{"formula": "trigonal LaTiTaO₆", "sg": "No. 163", "case": "under biaxial strain of +0.5% in the (0001) plane", "xc": "DD-PBE0", "calculated smallest direct gap [eV]": 5.721}
{"formula": "cubic ordered Mg₀.₂₅Hg₀.₇₅Te", "sg": "No. 215", "xc": "r²SCAN", "mean lattice thermal conductivity at 300 K [W/(m K)]": 0.841}
{"formula": "monoclinic ScInAlGaN₄", "sg": "No. 8", "xc": "GGA-PBEsol", "formation energy [eV/atom]": -0.75}
{"formula": "KIrS2", "sg": "R3m", "case": "+1.5% uniaxial strain along [0001]", "xc": "PBEsol+SOC", "volume [Å³/atom]": 20.0}
{"formula": "monoclinic Ni₂VPO₇", "sg": "No. 8", "xc": "GGA-PBEsol", "volume [Å³/atom]": 10.8}
{"formula": "rhombohedral HfCoNiSi₃", "sg": "No. 160", "case": "under biaxial strain of +0.5% in the (0001) plane", "xc": "PET-OMAD-S (machine-learned potential)", "remark": "without LO-TO splitting", "highest zone-center phonon frequency [cm-1]": 347}
{"formula": "tetragonal TaAs", "sg": "No. 109", "case": "[001], [110] shear strain component = +1.5%", "expt.": "unstrained TaAs (non-centrosymmetric body-centred tetragonal, I41md): highest zone-centre phonon 260.9 cm⁻¹ (single crystal, 300 K, polarized Raman scattering)", "xc": "LDA", "remark": "without LO-TO splitting", "highest zone-center phonon frequency [cm-1]": 264}
{"formula": "trigonal BaLaAu₂Sn₂", "sg": "No. 164", "xc": "r²SCAN", "density of states within about 0.2 eV of the Fermi level [states/eV per atom]": 0.593}
{"formula": "rhombohedral Mg₄RhPd₂Au", "sg": "No. 166", "xc": "vdW-DF-cx", "density of states within about 0.2 eV of the Fermi level [states/eV per atom]": 0.422}
{"formula": "tetragonal Mg₂Sc₂Ni", "sg": "No. 139", "xc": "r²SCAN", "lattice constant a [Å]": 3.206, "lattice constant c [Å]": 19.52, "density [g/cm³]": 3.263, "mean distance to the nearest neighbour [Å]": 2.873, "shortest distance from Ni to its first shell of neighbours [Å]": 2.721, "longest distance from Ni to its first shell of neighbours [Å]": 2.721}
{"formula": "trigonal ordered Ga₀.₅Al₀.₅Sb", "sg": "No. 156", "case": "+1% [0001] uniaxial strain", "xc": "r²SCAN", "energy relative to the unstrained cell [meV/atom]": 0.978, "uniaxial stress, positive in tension [GPa]": 1.106}
{"formula": "trigonal RaPbSO₆", "sg": "No. 149", "xc": "GGA-PBEsol", "mean electron effective mass [m_e]": 0.40}
{"formula": "LiRuF6", "sg": "P312", "case": "+1.2% biaxial strain in the (0001) plane", "xc": "SevenNet-l3i5+D3(BJ) (machine-learned potential)", "energy relative to the unstrained cell [meV/atom]": 0.619, "mean in-plane stress, positive in tension [GPa]": 0.663}
{"formula": "CsO", "sg": "Cmce", "xc": "GGA-PBEsol", "static dielectric constant": 9.4}
{"formula": "Mo6Sn2O", "sg": "Fm-3m", "xc": "PET-OMat-S (machine-learned potential)", "volume [Å³/atom]": 16.1}
{"formula": "orthorhombic Cs₂CaICl₃", "sg": "No. 71", "xc": "r2SCAN+D3(BJ)", "formation energy [eV/atom]": -2.38}
{"formula": "monoclinic K₄HCl₂Br", "sg": "No. 10", "xc": "r²SCAN", "calculated smallest direct gap [eV]": 4.449}
{"formula": "YScN2", "sg": "Pmmn", "case": "+1.5% biaxial strain in the (001) plane, other dimensions held", "xc": "rSCAN", "calculated band gap [eV]": 0.45}
{"formula": "cubic Ba₆In₂ON", "sg": "No. 225", "xc": "TM", "volume [Å³/atom]": 33.2}
{"formula": "Ag2ScBO4", "sg": "I-4", "case": "+2.4% shear strain between [100] and [001]", "xc": "HSE06", "calculated smallest direct gap [eV]": 2.929}
{"formula": "Sc2ZrAl6", "sg": "P6/mmm", "xc": "MS0", "density of states within about 0.2 eV of the Fermi level [states/eV per atom]": 0.322}
{"formula": "rhombohedral TiGe₃C₄", "sg": "No. 160", "xc": "GGA-PBEsol", "mean electron effective mass [m_e]": 0.70}
{"formula": "tetragonal NaGaO₂", "sg": "No. 122", "case": "under biaxial strain of -3% in the (100) plane", "xc": "GGA-PBEsol", "remark": "without LO-TO splitting", "highest zone-center phonon frequency [cm-1]": 723}
{"formula": "Fe2GaV", "sg": "Fm-3m", "case": "-2.25% biaxial strain in the (001) plane", "xc": "WC", "density of states within about 0.2 eV of the Fermi level [states/eV per atom]": 0.205, "mean Fermi velocity [10⁵ m/s]": 1.993}